{"formula": "amorphous indium gallium zinc oxide with an atomic ratio of In:Ga:Zn = 1:1:2", "case": "Zn atom (bonded to 4 O; 3.19 Å from the defect) at an O vacancy holding two H (charge 0; as two H on metals; the missing O was bonded to 2 In and 2 Zn; nearest metals Zn at 1.8 Å, In at 2.2 Å, In at 2.4 Å, Zn at 3.0 Å and Ga at 3.4 Å)", "xc": "LAK on r2SCAN geometries", "remark": "such values missed their lab check; a learned potential made the glass", "⁶⁷Zn quadrupole coupling constant (C_Q) [MHz]": -16.2}
{"formula": "Ta(CH3)2(ads) → Ta(CH2)(CH3)(ads) + H(ads) on Al-terminated Al3Ta(110)", "xc": "RPBE//rev-vdW-DF2", "remark": "this method puts whole depositions too far uphill", "reaction energy with each species adsorbed separately [eV]": 0.49}
{"formula": "a single Al adatom on bare RuAl(110)", "xc": "transition-state theory on RPBE with rev-vdW-DF2's prefactor", "remark": "the same calculation in r2SCAN+rVV10 missed its lab check on barriers", "hop frequency per pathway in the second easiest direction at 25 °C [s⁻¹]": 0.0056, "hop frequency per pathway in the second easiest direction at 100 °C [s⁻¹]": 6.2, "hop frequency per pathway in the second easiest direction at 250 °C [s⁻¹]": 18000, "hop frequency per pathway in the second easiest direction at 400 °C [s⁻¹]": 1.6e+06}
{"formula": "Wulff-shaped particle of tetragonal (P42/nmc) HfO2", "case": "bare, from bulk and surface energies alone", "xc": "one-shot HSE06 on r2SCAN+rVV10 orbitals and geometries", "remark": "the same calculation in r2SCAN+rVV10 missed its lab check; rough under about 2 nm", "equivalent sphere diameter below which it is more stable than the monoclinic (P21/c) phase (at that phase's density) [nm]": 0.90}
{"formula": "gas-phase reaction In(iBu)3 → InH(iBu)2 + Me2C=CH2", "xc": "transition-state theory on ωB97M-V//PBE0-D3(BJ)", "remark": "not checked against measurements", "log10 of the high-pressure-limit rate constant in s⁻¹ at 200 °C": -1.8, "log10 of the high-pressure-limit rate constant in s⁻¹ at 300 °C": 0.8, "log10 of the high-pressure-limit rate constant in s⁻¹ at 400 °C": 2.6}
{"formula": "CH2CCHCCH adsorbate on the aluminum-terminated (001) face of θ-CuAl2", "xc": "rev-vdW-DF2", "remark": "this method missed its lab check", "adsorption energy (negative values indicate binding) [eV]": -3.44, "E_form using CH4 gas and H2 gas as references [eV]": 5.93}
{"formula": "gas-phase conversion of AlH(CH3)2 to Al(SiH3)(CH3)2 via silylation by SiH4 with release of H2", "xc": "r2SCAN-D4//ωB97X-D3(BJ)", "remark": "not checked against measurements", "Δ‡H at 298 K (singlet PES, referenced to separated reactants) [kJ mol⁻¹]": 74.2}
{"formula": "MoS2 monolayer with O on 11.5 S sites per nm²", "case": "A = 1.40 nm² per surface cell", "xc": "HSE06//r2SCAN+rVV10", "slab VBM vs. vacuum [eV]": -6.85, "E_CBM − E_vac of the slab [eV]": -6.25}
{"formula": "Ta adatom formation via Ta(N(CH3)2)* → Ta* + N(CH3)2* on the Si-terminated (10-12) face of TaSi2", "xc": "optB88-vdW//rev-vdW-DF2", "remark": "the same calculation in rev-vdW-DF2 missed its lab check; the surface itself rearranges", "reaction barrier measured from the adsorbed reactant [eV]": 1.20}
{"formula": "gas-phase dissociation MoCpH(CO)2 → MoCpH(CO) + CO", "xc": "ωB97M-V//ωB97X-D3(BJ)", "remark": "not checked against measurements; a ground state's spin is unsure", "0 K bond dissociation energy [eV]": 1.91}
{"formula": "amorphous In-Ga-Zn oxide (In:Ga:Zn = 1:1:4)", "case": "Zn atom (bonded to 4 O; 3.90 Å from the defect) at an O vacancy holding one H (charge +1; as H on metal; the missing O was bonded to 4 Zn; nearest metals Zn at 1.9 Å, Zn at 2.1 Å, Zn at 2.4 Å, Zn at 2.8 Å and Zn at 2.9 Å)", "xc": "HSE06 on r2SCAN geometries", "remark": "such values missed their lab check; a learned potential made the glass", "⁶⁷Zn quadrupole coupling constant (C_Q) [MHz]": 11.1}
{"formula": "SiCl2CH3(ads) → SiClCH3(ads) + Cl(ads) on Si-terminated CoSi2(111)", "xc": "optB88-vdW//rev-vdW-DF2", "remark": "the same calculation in rev-vdW-DF2 missed its lab check", "reaction barrier measured from the adsorbed reactant [eV]": 0.26}
{"formula": "gas-phase reaction HfCl4(NCMe) → HfCl4 + MeCN", "case": "NCMe: acetonitrile", "xc": "a collision-limit estimate on ωB97M(2)//PBE0-D3(BJ)", "remark": "not checked against measurements", "log10 of an upper bound on the high-pressure rate constant in s⁻¹ at 200 °C": 9.4, "log10 of an upper bound on the high-pressure rate constant in s⁻¹ at 300 °C": 10.8, "log10 of an upper bound on the high-pressure rate constant in s⁻¹ at 400 °C": 11.7}
{"formula": "oxygen vacancy (V_O) close to the interface between amorphous HfO2 and amorphous Al2O3", "case": "mixed Al/Hf coordination (1 Al, 2 Hf), 1.7 Å inside a-HfO2 from interface 2", "xc": "r²SCAN", "remark": "one site in one model; a metastable level in HSE06; the glass itself may hold the carrier; includes a wider rearrangement of the stack; the carrier is trapped on other atoms nearby; not converged with the cell's size; the same calculation in HSE06 missed its lab check", "thermodynamic transition level ε(+1/-1) relative to the valence band maximum of amorphous HfO2 [eV]": 4.09}
{"formula": "MgZn2-type Na2Ba", "case": "r2SCAN-relaxed structure", "xc": "r2SCAN + Boltzmann transport with a constant mean free path", "remark": "not checked against measurements; a lower, magnetic state may exist", "transverse ordinary magnetoresistance Δρ/ρ_0 (three-axis mean, B × mean free path = 100 T·nm) [%]": 6.0, "transverse ordinary magnetoresistance Δρ/ρ_0 (three-axis mean, B × mean free path = 1000 T·nm) [%]": 120, "orbital magnetoresistance with field parallel to current (average of three axes, B times mean free path = 100 T nm) [%]": 2.5, "orbital magnetoresistance with field parallel to current (average of three axes, B times mean free path = 1000 T nm) [%]": 26}
{"formula": "substitutional N on the O site in amorphous In-Zn-O (In:Zn = 2:1)", "case": "O site originally coordinated by Zn (1.90 Å) and two In (2.05 and 2.08 Å)", "xc": "HSE06", "remark": "a learned potential made the glass; not checked against measurements, and a related check on crystals missed; a single hole may be bound too weakly; one site in one model; includes a lasting rearrangement of the glass", "charge-state transition level (0/−) under the CBM [eV]": 0.52, "charge-state transition level (0/−) referenced to the VBM [eV]": 1.42}
{"formula": "polar orthorhombic (Pca21) Hf0.5Zr0.5O2 with Fe on 6.25% of the cation sites and compensating vacancies on 1.56% of the O sites", "case": "stress-free, one quasi-random Hf15Zr15Fe2O63 cell", "xc": "HSE06", "remark": "not checked against measurements", "theoretical electronic band gap (counting any defect levels) [eV]": 3.7}
{"formula": "gaseous PH2Br", "case": "name: bromophosphine", "xc": "binary-encounter-Bethe (BEB) theory on Hartree-Fock orbitals with an ωB97M-V threshold", "remark": "not checked against measurements", "Maxwellian electron-impact ionization rate coefficient at T_e = 2 eV [m³/s]": 2.7e-16, "Maxwellian electron-impact ionization rate coefficient at T_e = 3 eV [m³/s]": 2.2e-15, "Maxwellian electron-impact ionization rate coefficient at T_e = 5 eV [m³/s]": 1.4e-14, "Maxwellian electron-impact ionization rate coefficient at T_e = 10 eV [m³/s]": 6.7e-14}
{"formula": "B2 IrAl", "sg": "Pm-3m", "xc": "r2SCAN+rVV10//rev-vdW-DF2 in VASP", "formation energy per atom [eV atom⁻¹]": -1.0, "expt.": "formation enthalpy -185.5 kJ/mol, or -0.9613 eV/atom (powder, direct synthesis calorimetry)"}
{"formula": "pristine (111) facet of Cu", "case": "ordered monolayer of the thiol C11H24S (R-SH → RS* + ½ H2, R = undecyl), areal density 5.21 nm⁻², 2-molecule supercell", "xc": "BEEF-vdW on rev-vdW-DF2 geometries", "remark": "not checked against measurements; without the metal adatoms that real thiolates bind", "reaction energy per molecule relative to the uncoated surface and gas-phase molecules (negative = favorable) [eV]": -1.23}
{"formula": "the aqueous cleavage of the Si-Ge bond of SiH2(OH)-Ge(SiH3)3 (a cluster model of SiGe) by HF2⁻", "case": "3 further explicit waters, etchant at 1 mol/L, associative path", "xc": "r2SCAN-D4/SMD//B3LYP-D4", "remark": "this method missed its lab check; the change with temperature is unreliable; rough, as its top isn't a saddle; ωB97M-V's barriers for Ge and SiGe are far above those from measured etch rates", "log10 of the per-bond transition state theory rate in s⁻¹ at 80 °C in 1 M etchant": 1.9}
{"formula": "gaseous CF2C(O)OH", "xc": "ωB97M-V//ωB97X-D3(BJ)", "remark": "not checked against measurements", "first adiabatic ionization energy [eV]": 8.87}
{"formula": "W(NtBu)2(NMe2)2 adsorbed on Si(100)-(2×1), with one OH and one H on each dimer, and every OH on the same side of the row", "case": "0.42 intact molecules per nm²", "xc": "r2SCAN+rVV10", "Bader charge on the adsorbate (net, positive for electron loss) [e]": 0.08, "VL shift upon adsorption [eV]": -0.36}
{"formula": "substitutional F on the O site in amorphous In-Ga-O (In:Ga = 1:2)", "case": "at an O site with original Ga–O bonds of 1.89 and 2.10 Å and In–O bonds of 2.21 and 2.24 Å", "xc": "HISS", "remark": "a learned potential made the glass; not checked against measurements; one site in one model; includes a lasting rearrangement of the glass", "charge-state transition level (+/−) under the CBM [eV]": -0.38}
{"formula": "tetragonal (P42/nmc) ZrO2 with Ga on 6.25% of the cation sites and compensating vacancies on 1.56% of the O sites", "case": "clamped to the polar phase's (111) plane at +1% biaxial strain, in its own lowest orientation, one quasi-random Zr30Ga2O63 cell", "xc": "r²SCAN", "remark": "not checked against measurements", "⟨ε_∞⟩": 4.97}
{"formula": "polar Pca2₁ Hf0.5Zr0.5O2 containing Y on 12.5% of cation sites together with compensating O-site vacancies on 3.12% of O sites", "case": "(111) layer strained biaxially by -2%, random alloy modelled by a single Hf14Zr14Y4O62 SQS, no domain walls, long axis as 1 and polarization direction as 3, fluorite taken as the nonpolar reference", "xc": "r2SCAN+rVV10", "remark": "not checked against measurements", "piezoelectric tensor component e33 [C/m²]": -1.08, "piezoelectric tensor component e31 [C/m²]": -0.18, "piezoelectric tensor component e32 [C/m²]": -1.14, "piezoelectric tensor component e15 [C/m²]": 0.17, "piezoelectric tensor component e24 [C/m²]": 0.72}
{"formula": "gas-phase reaction W(OEt)5 → W(OH)(OEt)4 + C2H4", "xc": "ωB97M-V//PBE0-D3(BJ)", "remark": "not checked against measurements", "reaction enthalpy ΔH_r at T = 298 K [kJ mol⁻¹]": 60.4, "Δ_rG (298 K, 1 bar) [kJ mol⁻¹]": 13, "Δ_rG (500 K, 1 bar) [kJ mol⁻¹]": -21, "Δ_rG (700 K, 1 bar) [kJ mol⁻¹]": -55}
{"formula": "amorphous indium gallium zinc oxide with an atomic ratio of In:Ga:Zn = 1:4:1", "case": "O atom (bonded to 1 In, 1 Ga and 1 Zn; to 1 In, 1 Ga and 2 Zn without the defect; 2.93 Å from the defect) at an O vacancy holding one H (charge +1; as H on metal; the missing O was bonded to 3 Ga; nearest metals Ga at 1.8 Å, Ga at 2.0 Å, Ga at 2.1 Å, Ga at 2.8 Å and Ga at 3.4 Å)", "xc": "HSE06 on r2SCAN geometries", "remark": "such values missed their lab check; a learned potential made the glass", "C_Q (e²qQ/h) of ¹⁷O [MHz]": 5.63}
{"formula": "V2AlC", "sg": "P63/mmc", "case": "Si on V's site", "xc": "r²SCAN", "remark": "not checked against measurements", "defect formation energy of dissolved Si, chemical potentials fixed by bulk Si and bulk V [eV]": 2.89}
{"formula": "monoclinic HfO2 (P21/c), 50% Zr on cation sites, with adjacent dopant planes stacked along the polar phase's c axis", "case": "unstrained Hf16Zr16O64 supercell", "xc": "HSE06", "short lattice constant of the pseudocubic cell [Å]": 5.138, "second-longest pseudocubic lattice parameter [Å]": 5.186, "largest of the three pseudocubic cell lengths [Å]": 5.312}
{"formula": "the reaction Ir(Me-amd)* → Ir* + Me-amd* on Si-terminated IrSi(011) (axes b < a < c)", "case": "Me-amd: N,N'-dimethylacetamidinate", "xc": "r2SCAN+rVV10//rev-vdW-DF2", "remark": "this method puts whole depositions too far uphill", "reaction energy with each species adsorbed separately [eV]": 0.40}
{"formula": "gas-phase dissociation SnHMe → SnMe + H", "xc": "CCSD(T)//ωB97X-D3(BJ)", "remark": "not checked against measurements", "0 K bond dissociation energy [eV]": 2.60}